Calculated properties

At the AM05 level, anatase-type ZrO<sub>2</sub> shows a volume of 14.3 Å^3/atom. As measured, ZrO2 (P21/c) has a volume of 11.74 Å³/atom (diffraction).

According to SevenNet-0 (machine-learned potential), cubic ZrS<sub>2</sub> (Fd-3m) has a volume of 23.9 Å^3/atom.

At the PET-OMat-S (machine-learned potential) level, SiGe (Cm) shows a volume of 23.7 Å^3/atom.

At the PBEsol level, trigonal KAgB<sub>2</sub>H<sub>8</sub> (P3m1) shows a volume of 12.7 Å^3/atom.

According to PBEsol, rhombohedral Sr<sub>2</sub>BiTaO<sub>6</sub> (R-3) has a volume of 14.6 Å^3/atom.

According to PBEsol, orthorhombic TiSi (Cmmm) has a volume of 14.2 Å^3/atom.

At the PBE level, L1₁-ordered PtCu shows a volume of 14.1 Å^3/atom.

At the rev-vdW-DF2 level, orthorhombic SI (Aea2) shows a volume of 31.6 Å^3/atom.

At the CHGNet 0.3.0 (machine-learned potential) level, hexagonal Na<sub>2</sub>S (P6<sub>3</sub>/mmc) (pressurized to 4 GPa) shows a volume of 18.5 Å^3/atom. When Na2S (Fm-3m) at ambient pressure is measured, the volume is 23.39 Å³/atom (diffraction).

At the BLYP level, trigonal ordered Sn<sub>0.25</sub>Si<sub>0.75</sub> (P3m1) shows a volume of 25.3 Å^3/atom.

At the PBE level, Pb2HfNbO6 (R3m) (at 9 GPa) shows a volume of 13.3 Å^3/atom.

According to r²SCAN, SnZnO2 (C2/m) has a volume of 13.4 Å^3/atom.

According to PET-OMat-S (machine-learned potential), Co6AsP (C2) (-0.5% biaxial strain in the (010) plane) has a volume of 11.3 Å^3/atom.

At the PET-OMAD-S (machine-learned potential) level, tetragonal ZrSe<sub>2</sub> (P4<sub>2</sub>/nmc) shows a volume of 23.3 Å^3/atom.

According to rev-vdW-DF2, orthorhombic SnSi<sub>2</sub>C<sub>3</sub> (Imm2) has a volume of 14.3 Å^3/atom.

At the MACE-MPA-0 (machine-learned potential) level, cubic SnHg<sub>3</sub>Hf<sub>4</sub>O<sub>12</sub> (Im-3) shows a volume of 13.4 Å^3/atom.

At the PET-OMat-S (machine-learned potential) level, rock-salt PbTe (Fm-3m) shows a volume of 35.5 Å^3/atom. When it is measured, the volume is 29.18 Å³/atom (diffraction).

At the r²SCAN level, GaNbC2 (P63mc) shows a volume of 13.4 Å^3/atom.

According to PBEsol+D3(BJ), rhombohedral AsAlO<sub>3</sub> (R3m) (pressurized to 4.5 GPa) has a volume of 10.5 Å^3/atom.

According to LDA, Zr6TiN7 (R-3m) (+1% biaxial strain in the (0001) plane) has a volume of 11.4 Å^3/atom.

At the PBEsol level, hexagonal ZnTe (P6<sub>3</sub>mc) (P63mc configuration 2 prior to optimization) shows a volume of 28.0 Å^3/atom. Experimentally, ZnTe (F-43m) has a volume of 28.22 Å³/atom (diffraction).

At the PET-MAD-S 1.6 (machine-learned potential) level, hexagonal KSnPBr<sub>2</sub> (P-6m2) shows a volume of 31.8 Å^3/atom.

At the PBE+D2 level, Ti4C3N (Pm-3m) (-1.5% uniaxial strain along [001]) shows a volume of 9.8 Å^3/atom.

At the r²SCAN level, tetragonal SiO<sub>2</sub> (I4<sub>1</sub>/amd) shows a volume of 8.5 Å^3/atom. In experiments on SiO2 (P3121), the volume is 12.58 Å³/atom (diffraction).